Simulation summary

LDA predicts that Ta4GeC3 (space group P-43m, cubic) (+1.5% uniaxial strain along [001]) has a density of 11.05 g/cm³, a mean distance to the nearest neighbour of 2.130 Å, a shortest distance from Ge to its first shell of neighbours of 2.510 Å, a longest distance from Ge to its first shell of neighbours of 2.510 Å and a mean transverse strain of -0.549 %. PET-MAD-S 1.6 (machine-learned potential) predicts that SnGeSi2O8 (space group P1, triclinic) (+1% biaxial strain in the (001) plane) has a volume of 15.5 Å³/atom. GFN1-xTB (tight binding) predicts that Ge (germanium) (space group P43212, tetragonal) has a calculated band gap of 0.57 eV. PBE predicts that Sc2InBN4 (space group P3m1, trigonal) (at 8 GPa) has a calculated smallest direct gap of 1.314 eV. r²SCAN+rVV10 gives Pt2Re2Se7Te (space group Pm) (remark: doubtful: it includes the strain energy of another functional's geometry) a formation energy of -0.02 eV/atom. PBE+D3(BJ) gives W4S5Se3 (space group P3m1, trigonal) (-3% biaxial strain in the (0001) plane) a mean electron effective mass of 0.44 m_e. optB88-vdW predicts that ZnAl2SiO6 (space group P-3m1) (remark: doubtful: it includes the strain energy of another functional's geometry) has a formation energy of -2.67 eV/atom. PBEsol predicts that Co6Cu (space group R-3m, rhombohedral) (+1% biaxial strain in the (0001) plane) has a density of states within about 0.2 eV of the Fermi level of 0.977 states/eV per atom, a spin polarisation near the Fermi level of -67.61 %, a largest spin moment on one atom of 1.666 μB, an energy relative to the unstrained cell of 3.288 meV/atom and a mean in-plane stress, positive in tension of 4.788 GPa. PBEsol gives NiCo2SiGe (space group P-6m2, hexagonal) (+3% biaxial strain in the (0001) plane) a density of states within about 0.2 eV of the Fermi level of 1.073 states/eV per atom. MACE-MPA-0 (machine-learned potential) gives MnB2 (space group P6/mmm) (-3.6% biaxial strain in the (11-20) plane) (remark: not the ground state) a volume of 6.8 Å³/atom. Experiment gives unstrained MnB2 (P6/mmm) a volume of 7.93 Å³/atom (diffraction). PET-OMat-S+D3(BJ) (machine-learned potential) gives HfSSe (space group C2/m) (+3.6% shear strain between [010] and [100]) (remark: without LO-TO splitting) a highest zone-center phonon frequency of 309 cm-1. SevenNet-l3i5 (machine-learned potential) predicts that TiN (titanium mononitride) (+1.2% biaxial strain in the (001) plane) has a lowest optical phonon at the zone centre (negative if imaginary) of 448.7 cm⁻¹. r2SCAN predicts that an ultrathin sheet of ZnSiCl6 has an electron affinity of 3.47 eV. PBE predicts that RhCoAl2 (space group P4/mmm) (+1.5% uniaxial strain along [100]) has a volume of 12.7 Å³/atom. LAK predicts that Pb3GeSn2 (space group Cm, monoclinic) has a formation energy of 0.10 eV/atom. MACE-MPA-0 (machine-learned potential) gives CdZnTeSe (space group I212121) a formation energy of -0.57 eV/atom. vdW-DF-cx predicts that Pb2ZrNbO6 (space group Pmm2, orthorhombic) (remark: doubtful: it includes the strain energy of another functional's geometry) has a formation energy of -2.50 eV/atom. PBE predicts that PbAuOF (space group P4/nmm, tetragonal) (remark: doubtful) has a density of states within about 0.2 eV of the Fermi level of 0.159 states/eV per atom. LDA predicts that HfSiC2 (space group P63mc, hexagonal) has a hole mass (harmonic mean over directions) of 0.349 m_e. HSE06@PBE gives MgHgSe2 (space group R3m, rhombohedral) (+2% biaxial strain in the (10-10) plane, other dimensions held) a calculated band gap of 1.01 eV. PBE+D3(BJ) predicts that 2H-lead(II) iodide (space group P-3m1, trigonal) (remark: without LO-TO splitting) has a highest zone-center phonon frequency of 111 cm-1. When PbI2 (layered hexagonal, P-3m1) is measured, the highest zone-centre phonon is 94.1 cm⁻¹ (film, 300 K, Raman). PBEsol predicts that titania-II (-0.5% biaxial strain in the (001) plane) has a longest distance from O to its first shell of neighbours of 2.072 Å and a strain normal to the (001) plane of 0.457 %. PBE+U gives EuNi3C (space group Imma) a net magnetic moment of 1.40 μB/atom. PBEsol gives GeBi2Se2Te2 (space group I-4m2, tetragonal) a formation energy of -0.10 eV/atom.